Simulation summary

crystal & symmetry & theory & remark & result & expt. \\
\hline
BiInK$_{2}$S$_{4}$ & P2/c & HSE06 hybrid DFT & - & calculated min. direct gap 3.03 eV; bandgap calculated with spin–orbit coupling (SOC) 2.16 eV & - \\
As$_{2}$SeZn$_{4}$ & I$\bar{4}$2d & HSE06 hybrid DFT & - & calculated min. direct gap 1.82 eV; bandgap calculated with spin–orbit coupling (SOC) 1.77 eV & - \\
S$_{5}$Te$_{4}$ & C2 & HSE06 hybrid DFT & - & calculated min. direct gap 1.91 eV & - \\
Hf$_{3}$Rb$_{2}$Te$_{7}$ & P6$_{3}$/m & HSE06 hybrid DFT & - & calculated min. direct gap 1.32 eV & - \\
Cu$_{2}$InO$_{4}$Sc & P2/m & HSE06 hybrid DFT & - & calculated min. direct gap 2.87 eV; bandgap calculated with spin–orbit coupling (SOC) 2.72 eV; density 5.48 g/cm³; energy above the convex hull of competing phases 19 meV atom⁻¹ & - \\
La3BiO6 & R-3 & HSEsol & - & calculated min. direct gap 3.86 eV; bandgap calculated with spin–orbit coupling (SOC) 3.42 eV; density 6.81 g/cm³; energy above the convex hull of competing phases 60 meV atom⁻¹ & - \\
Ge$_{3}$KNa$_{2}$S$_{6}$ & P$\bar{1}$ & HSE06 hybrid DFT & - & calculated min. direct gap 2.78 eV; bandgap calculated with spin–orbit coupling (SOC) 2.78 eV; density 2.55 g/cm³; energy above the convex hull of competing phases 14 meV atom⁻¹ & - \\
Cs$_{2}$Mg$_{2}$O$_{12}$W$_{3}$ & P2$_{1}$3 & HSE06 hybrid DFT & - & calculated min. direct gap 6.41 eV & - \\
In$_{4}$S$_{3}$Se$_{3}$ & I4$_{1}$md & HSE06 hybrid DFT & - & calculated min. direct gap 1.45 eV & - \\
CdSeTeZn & R3m & HSE06 hybrid DFT & - & calculated min. direct gap 1.65 eV; bandgap calculated with spin–orbit coupling (SOC) 1.38 eV & - \\
F$_{32}$Ge$_{7}$Hf$_{3}$TcTi & P1 & HSE06 hybrid DFT & - & calculated min. direct gap 3.24 eV & - \\
CsMgCl3 & P63/mmc & HSE06 hybrid DFT & - & calculated min. direct gap 6.83 eV; bandgap calculated with spin–orbit coupling (SOC) 6.83 eV & band gap = 8.5 eV \\
Ba4OSe3 & Pmmn & HSE06 hybrid DFT & - & calculated min. direct gap 2.83 eV; density 4.98 g/cm³; energy above the convex hull of competing phases 31 meV atom⁻¹ & - \\
BaScHfAsSe3 & Pnma & HSE06 hybrid DFT & - & calculated min. direct gap 0.83 eV & - \\
As$_{2}$BaK$_{2}$Li$_{2}$NiS$_{2}$ & Pmma & HSE06 hybrid DFT & - & calculated min. direct gap 1.50 eV; bandgap calculated with spin–orbit coupling (SOC) 1.50 eV & - \\
InN & P4$_{2}$/mnm & HSE06 hybrid DFT & - & calculated min. direct gap 0.82 eV; bandgap calculated with spin–orbit coupling (SOC) 0.82 eV & InN (P63mc): band gap = 0.7 eV (photoluminescence); InN (phase not stated): band gap = 0.7 eV (298 K, low doping, approximate) \\
B$_{6}$O$_{12}$Po & R$\bar{3}$ & HSE06 hybrid DFT & - & calculated min. direct gap 3.51 eV; bandgap calculated with spin–orbit coupling (SOC) 3.56 eV & - \\
B$_{2}$CsO$_{5}$TlZn & P$\bar{1}$ & HSE06 hybrid DFT & - & calculated min. direct gap 4.77 eV & - \\
NdAgCl4 & P3 & HSE06 hybrid DFT & 4f levels left out & calculated min. direct gap 4.97 eV & - \\
N$_{17}$Sc$_{15}$ & I4mm & r²SCAN+rVV10 & - & calculated min. direct gap 0.48 eV & - \\
BeCd$_{3}$O$_{4}$ & Pmn2$_{1}$ & HSE06 hybrid DFT & - & calculated min. direct gap 1.84 eV; bandgap calculated with spin–orbit coupling (SOC) 1.83 eV & - \\
F$_{7}$TaTl$_{2}$ & P2$_{1}$/c & HSE06 hybrid DFT & - & calculated min. direct gap 5.91 eV; bandgap calculated with spin–orbit coupling (SOC) 5.81 eV & - \\
HfO$_{6}$SrTe & P312 & PBE0 & - & calculated min. direct gap 5.59 eV; bandgap calculated with spin–orbit coupling (SOC) 5.45 eV; density 6.11 g/cm³ & - \\
Bi$_{3}$O$_{6}$Y & P2$_{1}$ & HSE06 hybrid DFT & - & calculated min. direct gap 3.21 eV & - \\
NaBiO3 & Pnma & HSE06 hybrid DFT & - & calculated min. direct gap 1.48 eV & - \\
NiO$_{4}$Zn$_{2}$ & C2/m & HSE06 hybrid DFT & - & calculated min. direct gap 1.69 eV & - \\
Mg$_{3}$N$_{4}$W & P2/c & HSE06 hybrid DFT & - & calculated min. direct gap 2.57 eV; bandgap calculated with spin–orbit coupling (SOC) 2.49 eV; density 6.43 g/cm³; energy above the convex hull of competing phases 87 meV atom⁻¹ & - \\
O$_{2}$RbTi & R$\bar{3}$m & r2SCAN meta-GGA & - & calculated min. direct gap 0.90 eV & - \\
CsSbSe$_{2}$ & C2/c & HSE06 hybrid DFT & - & calculated min. direct gap 2.33 eV; bandgap calculated with spin–orbit coupling (SOC) 2.24 eV & - \\
K$_{2}$Mo$_{2}$O$_{12}$SiV$_{2}$ & P2$_{1}$2$_{1}$2$_{1}$ & HSE06 hybrid DFT & - & calculated min. direct gap 2.14 eV; bandgap calculated with spin–orbit coupling (SOC) 2.14 eV & - \\
CdZnS2 & R32 & HSE06 hybrid DFT & - & calculated min. direct gap 2.65 eV; bandgap calculated with spin–orbit coupling (SOC) 2.64 eV & - \\
HfTiO4 & C2/c & HSE06 hybrid DFT & - & calculated min. direct gap 4.92 eV & - \\